Simulation summary

formula & space group & method & formation energy from the elements [eV per atom] & lab value \\
\hline
orthorhombic silver beryllium chloride Ag$_{2}$BeCl$_{6}$ & C222 & r2SCAN+rVV10 & -0.91 & - \\
orthorhombic lanthanum magnesium beryllium silicide La$_{2}$MgBe$_{2}$Si$_{4}$ & Cmmm & DFT (PBEsol) & -0.32 & - \\
orthorhombic yttrium chromium sulfide YCrS$_{3}$ & Pnma & DFT (r2SCAN) & -1.70 & - \\
cubic magnesium nickel hydride MgNiH$_{3}$ & Pm$\bar{3}$m & DFT (r2SCAN) & -0.19 & - \\
gamma-LiFeO2 & I41/amd & DFT (r2SCAN) & -1.91 & LiFeO2 (alloy, Fm-3m): formation enthalpy -750.7 kJ/mol (solution calorimetry) \\
monoclinic LiBa$_{2}$Bi$_{3}$ intermetallic & P2$_{1}$/m & r2SCAN+rVV10 & -0.85 & - \\
rhombohedral ZrNF (zirconium nitride fluoride) & R$\bar{3}$m & DFT (r2SCAN) & -2.80 & - \\
orthorhombic RbNaAu intermetallic & Pnma & DFT (r2SCAN) & -0.22 & - \\
AcPt3 & Pm-3m & DFT (PBEsol) & -0.67 & - \\
Pb2InI5 & P3m1 & rev-vdW-DF2 & -0.56 & - \\
CdSn2P2 & I41/amd & DFT (r2SCAN) & -0.05 & - \\
YSiH & Cmcm & DFT (r2SCAN) & -0.78 & - \\